{"formula": "MoSTe", "sg": "R3m", "xc": "GW (G0W0 from PBEsol)", "theoretical bandgap energy [eV]": 0.61}
{"formula": "hexagonal molybdenum diboride (MoB2)", "sg": "P63/mmc, #194", "case": "(11-20) plane strained biaxially by +4.5%", "xc": "LAK", "near-Fermi-level density of states (DOS, window half-width ≈ 0.2 eV) [states/eV per atom]": 0.216}
{"formula": "zirconium nitride bromide (ZrNBr)", "case": "two-dimensional (2D) nanosheet", "xc": "TPSS", "IP [eV]": 6.30}
{"formula": "tetragonal lead titanium oxide", "sg": "P4mm, #99", "xc": "revPBE", "V/N [A^3/atom]": 14.4, "experiment": "volume 12.68 Å³/atom (298 K, diffraction)"}
{"formula": "orthorhombic Bi2 Mg1 O5", "sg": "Cmcm, #63", "xc": "DFT-PBEsol", "V/N [A^3/atom]": 15.5}
{"formula": "tetragonal C1 Ge2 Si1", "sg": "P-4m2, #115", "case": "(001) plane strained biaxially by +2%, remaining dimensions unchanged", "xc": "DFT-PBEsol", "mean nearest-neighbour (NN) spacing [Å]": 2.177, "minimum first-shell distance around Si [Å]": 2.354, "distance from Si to its farthest first-shell neighbor [Å]": 2.354}
{"formula": "tetragonal ordered CaTe0.5Se0.5", "sg": "P4/nmm, #129", "xc": "PBE+D3(BJ)", "formation enthalpy [eV per atom]": -1.91}
{"formula": "Pt2SSe3", "sg": "P3m1", "xc": "hybrid DFT (HSE06)", "theoretical bandgap energy [eV]": 0.00}
{"formula": "tin(II) selenide (SnSe)", "case": "two-dimensional (2D) nanosheet", "xc": "DFT (LDA)", "IP [eV]": 4.25}
{"formula": "4H-elemental silver", "sg": "P63/mmc, #194", "xc": "DFT-PBEsol", "near-Fermi-level density of states (DOS, window half-width ≈ 0.2 eV) [states/eV per atom]": 0.272, "average vF [10⁵ m/s]": 13.61, "GH [GPa]": 35.15, "polycrystalline Young's modulus (Hill) [GPa]": 95.93, "c11 [GPa]": 168.1, "c12 [GPa]": 102.9, "experiment": "Ag (Fm-3m): shear modulus 30.3 GPa (293 K, isotropic aggregate), Young's modulus 78 GPa"}
{"formula": "NiAl", "sg": "R-3m", "xc": "DFT (r2SCAN)", "remark": "doubtful: it includes the strain energy of another functional's geometry", "total-energy difference E − E_Amm2 [meV per atom]": 59.98}
{"formula": "NiAgCu2In2", "sg": "P-6m2", "xc": "DFT-PBEsol", "remark": "doubtful: it includes the strain energy of another functional's geometry", "formation enthalpy [eV per atom]": 0.10}